Computed values

- delta-Pd2Al3 (space group P-3m1): DFT (PBEsol) mean atomic volume 15.8 Å^3/atom
- BaMn₂NP (space group No. 63): r2SCAN meta-GGA (remark: not the ground state; doubtful: it relaxed to a cell whose proportions differ from the given one's by over 8%) net spin moment 1.93 Bohr magnetons per atom
- CaMgAg₃AuIn₂ (space group No. 160), R3m ordering, 50% unlike pairs: SevenNet-0 (machine-learned potential) enthalpy of formation -0.30 eV/atom
- TaPd₃ (space group No. 59): LDA (VWN) density of states within about 0.2 eV of the Fermi energy 0.541 states/eV per atom
- MnCo₂In₃ (space group No. 123): HSEsol calculated bandgap energy 0.00 eV
- Y₂Zn₂In (space group No. 127), in the unit cell of Y₂Au₂In: HSE06 hybrid DFT calculated bandgap energy 0.00 eV
- In₂O₃ (space group No. 63): DFT (PBEsol) direction-averaged hole mass m_h (harmonic mean) 2.581 m_0
- Mg₃CdF₈ (space group No. 65), -1.5% (100) biaxial strain: DFT (PBEsol) static dielectric constant 6.1
- VSn₄S₈Se₂ (space group No. 156): r2SCAN+rVV10 lattice constant a 3.633 Å, unit cell dimension c 29.82 Å, density 4.580 g cm⁻³, mean nearest-neighbour distance 2.552 Å
- PuNi₅ (space group No. 191): DFT-LDA mean atomic volume 12.5 Å^3/atom [measured: volume 13.62 Å³/atom (diffraction)]
- Ti3RuCoCu (space group I4/mmm), +1.5% biaxial strain in the (001) plane, other dimensions held: DFT (PBEsol) net spin moment 0.10 Bohr magnetons per atom
- Mo₃W₃Si₂ (space group No. 155), +2% (0001) biaxial strain: optB88-vdW density of states within about 0.2 eV of the Fermi energy 0.472 states/eV per atom
- Co₃IrGe₄ (space group No. 12): DFT-LDA (remark: doubtful: it includes the strain energy of another functional's geometry) enthalpy of formation -0.30 eV/atom
- HfTiNbGe (space group No. 99): HSE06 hybrid DFT compression modulus 140 GPa
- BaSr₃Pt₄Te₄ (space group No. 12), uniaxially strained by +0.5% along [010]: r2SCAN meta-GGA mean atomic volume 27.3 Å^3/atom
- C16H10ZnN4S4 (space group C2), -1% biaxial strain in the (010) plane: MACE-MPA-0+D3(BJ) (machine-learned potential) (remark: doubtful: it relaxed to a cell whose proportions differ from the given one's by over 8%) strain energy E_s 0.132 meV atom⁻¹, mean in-plane stress (negative in compression) -0.196 GPa